{"compound": "rhombohedral SeTeV", "space_group": "R3m, no. 160", "method": "optB88-vdW", "average volume per atom [A^3/atom]": 23.3}
{"compound": "orthorhombic O6Pb2ScTa", "space_group": "Pmm2, no. 25", "method": "DFT (PBE)", "average volume per atom [A^3/atom]": 14.2}
{"compound": "rhombohedral AlGaIn2Se6", "space_group": "R3, no. 146", "system": "+3% uniaxial strain along [0001]", "method": "r2SCAN meta-GGA", "average volume per atom [A^3/atom]": 23.7}
{"compound": "GaS", "system": "sheet", "method": "revTPSS", "theoretical Eg (direct) [eV]": 2.998}
{"compound": "tetragonal Ba3Bi3Cd2", "space_group": "P-4m2, no. 115", "method": "PET-OMAD-S (machine-learned potential)", "average volume per atom [A^3/atom]": 36.9}
{"compound": "triclinic As5Bi3O12", "space_group": "P1, no. 1", "method": "HSE06@PBE", "theoretical band gap [eV]": 3.72}
{"compound": "half-Heusler FeSbTa", "method": "GW (G₀W₀@PBE)", "theoretical band gap [eV]": 0.58, "experiment": "band gap 0.53 eV (room-temperature FTIR reflectance)"}
{"compound": "rhombohedral Bi2FeO6Ru", "space_group": "R3, no. 146", "system": "+0.8% biaxial strain in the (0001) plane", "method": "MACE-MPA-0 (machine-learned potential)", "E_strain [meV/atom]": -2.036, "average in-plane stress (σxx + σyy)/2 (tensile > 0) [GPa]": -0.046}
{"compound": "MoReSe4", "system": "free-standing 2D crystal, -0.75% biaxial strain in its plane", "method": "r2SCAN meta-GGA", "electron work function [eV]": 4.41}
{"compound": "hexagonal O4SiSn", "space_group": "P-6m2, no. 187", "method": "DFT (PBEsol)", "crystal density [g/cm³]": 2.602, "average nearest-neighbor distance [angstrom]": 1.688, "lattice parameter a [angstrom]": 5.752, "c lattice constant [angstrom]": 9.391, "⟨dNN⟩ (Sn site, 4-fold coordination) [angstrom]": 1.908}
{"compound": "Rb6OBr4", "space_group": "R-3c", "system": "on the lattice of Cs6OBr4", "method": "HSE06+D3(BJ)", "theoretical Eg (direct) [eV]": 2.575}
{"compound": "InTe", "space_group": "Fm-3m", "method": "DFT (PBEsol)", "density of states within about 0.2 eV of the Fermi energy [states/eV per atom]": 0.458}
{"compound": "orthorhombic MgPb", "space_group": "Pmma, no. 51", "system": "-1.5% biaxial strain in the (001) plane", "method": "revPBE", "average Fermi velocity [10⁵ m/s]": 11.46}
{"compound": "orthorhombic Pb2SeTe", "space_group": "Pmc21, no. 26", "system": "on the lattice of Sn2TeSe", "method": "rVV10", "average nearest-neighbor distance [angstrom]": 3.052, "⟨dNN⟩ (Pb site, 3-fold coordination) [angstrom]": 3.083}
{"compound": "InAlN2", "space_group": "P3m1", "method": "DFT (PBE)", "formation enthalpy [eV/atom]": -0.50}
{"compound": "HfTiSiGe", "space_group": "Pmma", "method": "DFT (PBE)", "density of states within about 0.4 eV of the Fermi energy [states/eV per atom]": 0.578, "Hill shear modulus [GPa]": 36.14, "E_VRH [GPa]": 98.17, "polycrystalline Poisson's ratio ν (Hill average)": 0.358, "polycrystalline longitudinal elastic wave velocity vl [km s⁻¹]": 4.526, "polycrystalline transverse sound velocity [km s⁻¹]": 2.126}
{"compound": "Pb5C3Ge2", "space_group": "P3m1", "system": "at 3 GPa", "method": "SCAN", "density of states within about 0.2 eV of the Fermi energy [states/eV per atom]": 0.210}
{"compound": "NiO", "space_group": "Fm-3m", "system": "-3% biaxial strain in the (110) plane, other dimensions held", "method": "DFT (PBE)", "total magnetic moment per atom [Bohr magnetons per atom]": 0.79}
{"compound": "WGeSiO6", "space_group": "P2", "system": "+3% uniaxial strain along [001]", "method": "MACE-MPA-0 (machine-learned potential)", "average volume per atom [A^3/atom]": 17.6}
{"compound": "TiNbCuAl5", "space_group": "P4/mmm", "system": "+1% biaxial strain in the (001) plane", "method": "PET-MAD-S 1.6 (machine-learned potential)", "E_strain [meV/atom]": 2.452, "average in-plane stress (σxx + σyy)/2 (tensile > 0) [GPa]": 2.510}
{"compound": "Ba2ZrPbO6", "space_group": "P4/mmm", "system": "-1% uniaxial strain along [001]", "method": "r2SCAN meta-GGA", "E_strain [meV/atom]": 1.166, "uniaxial stress (tension positive) [GPa]": -2.486}
{"compound": "orthorhombic hafnium germanate", "space_group": "Pmmn, no. 59", "method": "DFT (PBE)", "crystal density [g/cm³]": 7.084, "average nearest-neighbor distance [angstrom]": 1.933, "lattice parameter a [angstrom]": 3.135, "length of lattice vector b [angstrom]": 3.772, "c lattice constant [angstrom]": 12.49, "⟨dNN⟩ (Ge site, 4-fold coordination) [angstrom]": 1.919}
{"compound": "monoclinic GeSi", "space_group": "Cm, no. 8", "system": "-1.6% biaxial strain in the (010) plane", "method": "r2SCAN meta-GGA", "E_strain [meV/atom]": 7.045, "average in-plane stress (σxx + σyy)/2 (tensile > 0) [GPa]": -3.326}
{"compound": "Ge3Si3N8", "space_group": "Cc", "method": "r2SCAN meta-GGA", "average volume per atom [A^3/atom]": 11.4}
{"compound": "fcc platinum", "system": "+1.6% biaxial strain in the (001) plane, other dimensions held", "method": "MEAM (force field)", "E_strain [meV/atom]": 13.79, "average in-plane stress (σxx + σyy)/2 (tensile > 0) [GPa]": 8.765}
{"compound": "zinc blende ZnS", "space_group": "F-43m, no. 216", "method": "r²SCAN+D3(BJ)", "theoretical band gap [eV]": 2.80, "experiment": "band gap 3.7 eV (zinc blende)"}
{"compound": "FeNi2O4", "space_group": "Fd-3m", "method": "PET-OMat-S (machine-learned potential)", "average volume per atom [A^3/atom]": 10.5}
{"compound": "K2SeBr6", "space_group": "Fm-3m", "system": "+1% uniaxial strain along [110]", "method": "DFT-LDA", "theoretical band gap [eV]": 1.22}
{"compound": "monoclinic HfNNbO3", "space_group": "P21, no. 4", "system": "-1.5% biaxial strain in the (001) plane, other dimensions held", "method": "r2SCAN meta-GGA", "theoretical Eg (direct) [eV]": 3.035}
{"compound": "tetragonal BiMnNa", "space_group": "P4/nmm, no. 129", "system": "+1.5% biaxial strain in the (110) plane, other dimensions held", "method": "DFT (PBE)", "total magnetic moment per atom [Bohr magnetons per atom]": 0.00}
{"compound": "cubic Hf3N4Ti", "space_group": "Pm-3m, no. 221", "method": "revPBE", "polycrystalline Poisson's ratio ν (Hill average)": 0.243, "polycrystalline longitudinal elastic wave velocity vl [km s⁻¹]": 6.380, "polycrystalline transverse sound velocity [km s⁻¹]": 3.716, "Debye temperature from elastic wave velocities [K]": 545.6}
{"compound": "HfSe2Te2Zr", "system": "free-standing 2D crystal", "method": "WC", "remark": "doubtful", "electron work function [eV]": 4.97}